Computed values

compound & space group & case & functional & remark & result & observed \\
\hline
tetragonal CaAg$_2$SiSe$_4$ & #121 & - & HSE06 & - & volume 24.5 Å³/atom & - \\
hexagonal germanium diselenide & #186 & - & rVV10 & doubtful: it relaxed to a cell whose proportions differ from the given one's by over 8% & density of states within about 0.2 eV of the Fermi level 0.353 states/eV per atom & - \\
monoclinic Cu$_4$Fe$_2$SiGeS$_8$ & #6 & - & HISS & - & electron effective mass 1.08 m_e & - \\
Nb6Cr & C2/m & +1% uniaxial strain along [100] & PBEsol & - & lowest optical phonon at the zone centre (negative if imaginary) 96.43 cm⁻¹ & - \\
orthorhombic CuGaSeTe & #24 & - & evGW0@r2SCAN & - & calculated band gap 0.99 eV & CuGaSeTe (I-42d): band gap = 1.5 eV (film, optical transmittance and reflectance) \\
monoclinic In$_3$GaSe$_3$S & #8 & - & LDA & - & hole mass (harmonic mean over directions) 0.145 m_e & - \\
orthorhombic Cs$_2$CoRhS$_4$ & #44 & - & BEEF-vdW & - & density of states within about 0.4 eV of the Fermi level 0.639 states/eV per atom; spin polarisation near the Fermi level -28.48 %; largest spin moment on one atom 1.232 μB & - \\
MgSi2O5 & Cmcm & - & optB88-vdW & - & calculated band gap 4.45 eV & - \\
tetragonal Pd$_2$CuAl & #139 & - & PBEsol & - & volume 13.4 Å³/atom & - \\
rhombohedral CsLi$_2$As & #166 & - & PBEsol+D3(BJ) & - & elastic constant C13 1.39 GPa; elastic constant C33 46.29 GPa; elastic constant C44 7.92 GPa; Poisson's ratio (Hill average) 0.198 & - \\
wurtzite ZnTe & P63mc & +4.5% uniaxial strain along [0001] & WC & - & calculated band gap 0.86 eV & ZnTe (P63mc): band gap = 2.3 eV (nanostructure, micro-photoluminescence of single nanowires at room temperature) \\
tetragonal Na$_2$AuPO$_4$ & #121 & - & r2SCAN0+SOC & - & calculated smallest direct gap 3.660 eV & - \\
RbLi2Sb & R-3m & - & PBEsol & - & hole mass (harmonic mean over directions) 0.284 m_e; shear modulus (Hill average) 12.92 GPa; Young's modulus (Hill average) 31.04 GPa; elastic constant C11 61.24 GPa; elastic constant C12 9.40 GPa & - \\
orthorhombic Nb$_5$Mo & #65 & uniaxially strained by -3.6% along [010], zero transverse strain & MACE-MPA-0 (machine-learned potential) & - & energy relative to the unstrained cell 18.29 meV/atom; uniaxial stress, positive in tension -9.723 GPa & - \\
tetragonal Ca$_2$GeSiN$_4$ & #82 & - & MACE-MPA-0+D3(BJ) (machine-learned potential) & - & bulk modulus 132 GPa & - \\
Rh4As4SO3 & Cm & - & r2SCAN+D3(BJ)-ATM & - & calculated band gap 0.61 eV & - \\
rhombohedral KTlI$_2$ & #160 & - & WC & - & calculated band gap 2.75 eV & - \\
Hf4RuCo & I422 & - & SOGGA & without LO-TO splitting & highest zone-center phonon 253 cm-1 & - \\
orthorhombic Nb$_3$RuCN$_2$ & #44 & - & r2SCAN & - & density 8.481 g/cm³; mean distance to the nearest neighbour 2.109 Å; lattice constant a 4.334 Å; lattice constant b 4.433 Å; lattice constant c 8.558 Å; mean distance from the Ru site to its 4 nearest neighbours 2.175 Å & - \\
tetragonal Zr$_3$Ti$_2$Ag & #123 & - & r2SCAN & - & lattice constant a 3.101 Å; lattice constant c 12.61 Å; density 6.538 g/cm³; mean distance to the nearest neighbour 3.011 Å; mean distance from Ag to its 12 nearest neighbours 3.073 Å & - \\
Ba5TeSe4 & Immm & - & PBEsol & - & bulk modulus 38 GPa & - \\
orthorhombic Mn$_5$Si & #65 & pressurized to 6 GPa & OFR2 & - & magnetic moment 0.50 μB/atom & - \\
orthorhombic sodium carbide & #71 & - & LDA & doubtful: it includes the strain energy of another functional's geometry & formation energy 0.33 eV/atom & Na2C2 (I41/acd): formation enthalpy = 17.18 kJ/mol (298 K) \\
tetragonal BaGaAlS$_4$ & #125 & - & rMS-RPBEl & - & formation energy -1.35 eV/atom & - \\
rhombohedral Ti$_3$Cr$_2$Si$_2$C$_7$ & #160 & using the Ti$_3$Mo$_2$Si$_2$C$_7$ cell parameters & HISS & - & largest spin moment on one atom 2.384 μB & - \\
BaAl2S4 & I422 & - & optB88-vdW & - & electron effective mass 0.45 m_e & - \\
MgSnTe2 & R-3m & at 0.5 GPa & r2SCAN & - & lattice constant a 4.347 Å; lattice constant c 42.78 Å; density 5.666 g/cm³; mean distance to the nearest neighbour 3.051 Å; shortest distance from Te to its first shell of neighbours 2.992 Å; longest distance from Te to its first shell of neighbours 3.171 Å & - \\
AlB3P2Sb2 & Cmm2 & - & HSE06 & without LO-TO splitting & highest zone-center phonon 653 cm-1 & - \\
tetragonal YInGa$_2$N$_4$ & #82 & -3.6% biaxial strain in (001), no Poisson relaxation & PET-OMat-S (machine-learned potential) & - & energy relative to the unstrained cell 37.66 meV/atom; mean in-plane stress, positive in tension -12.63 GPa & - \\
orthorhombic InAl$_4$N$_5$ & #44 & - & r2SCAN & - & electron effective mass 0.31 m_e & - \\
chalcopyrite zinc silicon arsenide & - & pressurized to 2 GPa & optB88-vdW & - & volume 21.7 Å³/atom & - \\
hexagonal niobium monosulfide & #187 & - & PBEsol & - & volume 15.2 Å³/atom & volume = 15.55 Å³/atom (diffraction) \\